Calculated properties

crystal, space group, system, functional, atomic volume [Å³/atom], lab value
Sn₂Mo₂SSe₇, P3m1, ε_biax = +1.6% in the (112̄0) plane, rev-vdW-DF2, 23.2, -
YScN₂, P4/mmm, "ε_[100] = -3%, uniaxial", PET-OMat-S (machine-learned potential), 13.0, -
AgInSn₂, P6̄m2, -, WC, 25.3, -
K₂AgTlF₆, Fm3̄m, -, PET-OMat-S (machine-learned potential), 19.0, -
CsTe₂O₆, Fd3̄m, -, MACE-MPA-0 (machine-learned potential), 16.4, "volume = 15.27 Å³/atom (233 K, diffraction)"
Cs₂Sn₂Cl₃Br₃, P4̄m2, "ε_[100] = +1.2%, uniaxial", DFT (LDA), 34.9, -
TiTaO4, P-4m2, -, DFT (LDA), 9.8, -
PdPtGe2, P4mm, started as Pmm2, DFT (PBE), 16.5, -
ordered Ga₀.₅Al₀.₅N, P3m1, ε_biax = +2.4% in the (0001) plane, PET-MAD-S 1.6+D3(BJ) (machine-learned potential), 11.2, -
TlGa₂P₃, I4̄m2, -, r2SCAN+D3(BJ), 22.3, -
Ti4GeC3, P-43m, -, GFN1-xTB (tight binding), 15.0, -
zirconium(IV) oxide (ZrO₂), P4₂/nmc, "ε_[100] = +2%, uniaxial", PET-OMAD-S (machine-learned potential), 11.2, unstrained ZrO2 (P42/nmc): volume = 11.13 Å³/atom (diffraction)
Ga₇AlP₃As₅, Cm, ε_biax = +1.6% in the (001) plane, DFT (PBEsol), 22.1, -
Na₄CuPdF₈, P1̄, ε_biax = +1.6% in the (100) plane, DFT (PBEsol), 13.0, -
Pt2CuAl, I-4m2, -, PET-MAD-S 1.6 (machine-learned potential), 14.1, -
Si₈C₅Ge₃, Cm, "ε_[001] = -1.2%, uniaxial", PET-OMat-S (machine-learned potential), 13.8, -